HfZrZnIn (I4/mmm) (at 15 GPa) was studied in HSE, where its calculated bandgap energy equals 0.0 eV.
Within PET-MAD-S 1.6+D3(BJ) (machine-learned potential), trigonal barium calcium antimonide BaCa$_{2}$Sb$_{2}$ (P$\bar{3}$m1) is found to have a bulk modulus B of 32 GPa.
monoclinic CaNbSbO$_{6}$ (Cm) was studied in optPBE-vdW, where its calculated bandgap energy equals 2.6 eV.
Within GGA-PBEsol, trigonal scandium gallium aluminum phosphide ScGa$_{4}$AlP$_{6}$ (P3m1) (remark: doubtful: the cell is unstable against strain in DFT) is found to have an elastic constant C$_{11}$ of 129.3 GPa, an elastic constant C$_{12}$ of 62.35 GPa, an elastic constant C$_{13}$ of 44.92 GPa, an elastic constant C$_{33}$ of 162.0 GPa and an elastic constant C$_{44}$ of -57.55 GPa.
Within r2SCAN-L, B2 IrAl (Pm$\bar{3}$m) (under biaxial strain of +1.5% in the (110) plane) is found to have a DOS near E$_{F}$ (about ±0.2 eV) of 0.322 states/eV per atom, an energy relative to the unstrained structure of 7.145 meV per atom and a mean in-plane normal stress in the tension-positive convention of 5.719 GPa.
monoclinic ScGe (scandium monogermanide) (P2$_{1}$/m) was studied in r²SCAN, where its DOS near E$_{F}$ (about ±0.4 eV) equals 0.473 states/eV per atom.
Within r2SCAN+D3(BJ), hexagonal Ba$_{5}$SrB$_{2}$P$_{2}$O$_{6}$ (P$\bar{6}$m2) is found to have an ε$_{s}$ of 14.
Sr2AuN (R3m) was studied in GGA-PBEsol, where its isotropic shear modulus μ (Hill approximation) equals 24.50 GPa, its Young's modulus (Voigt–Reuss–Hill average) equals 63.04 GPa, its elastic constant C$_{11}$ equals 76.01 GPa, its elastic constant C$_{12}$ equals 35.34 GPa and its elastic constant C$_{13}$ equals 31.98 GPa.
tetragonal EuAgSeF (P4/nmm) (uniaxial strain ∥ [110]: +3%) was studied in PBEsol+U, where its largest local magnetic moment (spin contribution) equals 6.738 μB.
Within r²SCAN, triclinic KICl (P1) is found to have a mean high-frequency relative permittivity of 2.949 and a long-wavelength index of refraction (isotropic average) of 1.717.
tetragonal strontium lead selenide Sr$_{3}$PbSe$_{4}$ (P4/mmm) was studied in SevenNet-0 (machine-learned potential), where its lowest optical-branch frequency at the BZ center (negative for an imaginary mode) equals 24.12 cm-1.
Within HSE, In2Ga2AsP2Sb (P2) (at 0.5 GPa) is found to have a calculated minimum direct band gap of 0.639 eV.
RbLi2Sb (Amm2) was studied in r²SCAN (remark: doubtful), where its m$_{h}$* (harmonic average over directions) equals 0.448 m_e.
Within GGA-PBEsol, hexagonal tungsten vanadium carbide W$_{2}$V$_{3}$C$_{5}$ (P$\bar{6}$m2) is found to have a mean atomic volume of 10 A^3/atom.
Within GGA-PBEsol, Na2TlInBr4 (P2/m) (+1.5% uniaxial strain along [100]) is found to have a mean atomic volume of 31 A^3/atom.
Within GGA-PBEsol, BaLa2InN (P4/mmm) (remark: doubtful) is found to have an intraband plasma frequency ω$_{p}$ (E ∥ c) of 2.863 eV and an ab-plane ρ × λ of 19.99 10⁻¹⁶ Ω m².
Within rMS-RPBEl, EuGe2-type barium disilicide is found to have a mean atomic volume of 26 A^3/atom. Experimentally, it has a volume of 25.20 Å³/atom (diffraction).
orthorhombic intermetallic CaLaCoCu (Amm2) was studied in AM05, where its mean atomic volume equals 22 A^3/atom.
Within PET-OMAD-S (machine-learned potential), cubic intermetallic AgCuAl$_{6}$ (Fm$\bar{3}$m) (remark: without LO-TO splitting) is found to have a top zone-centre optical mode of 359 cm-1.
Within GGA-PBEsol, rhombohedral Ba$_{2}$NF (R$\bar{3}$m) (under biaxial strain of +2.4% in the (0001) plane) (remark: without LO-TO splitting) is found to have a top zone-centre optical mode of 364 cm-1.
Within vdW-DF-cx, tetragonal Cs$_{4}$TeSe (P4/mmm) is found to have a calculated minimum direct band gap of 1.923 eV.
NbP2 (C2/m) (+1.2% uniaxial strain along [010]) was studied in r²SCAN (remark: without LO-TO splitting), where its top zone-centre optical mode equals 441 cm-1.
tetragonal intermetallic HgZnSn$_{2}$Bi$_{4}$ (I$\bar{4}$) was studied in HSEsol, where its DOS near E$_{F}$ (about ±0.2 eV) equals 0.050 states/eV per atom.
Within GGA-PBEsol, monoclinic InAl$_{3}$Ga$_{3}$P$_{4}$Sb$_{3}$ (Cm) (under biaxial strain of +3% in the (001) plane, other dimensions fixed) is found to have a lowest optical-branch frequency at the BZ center (negative for an imaginary mode) of 37.71 cm-1.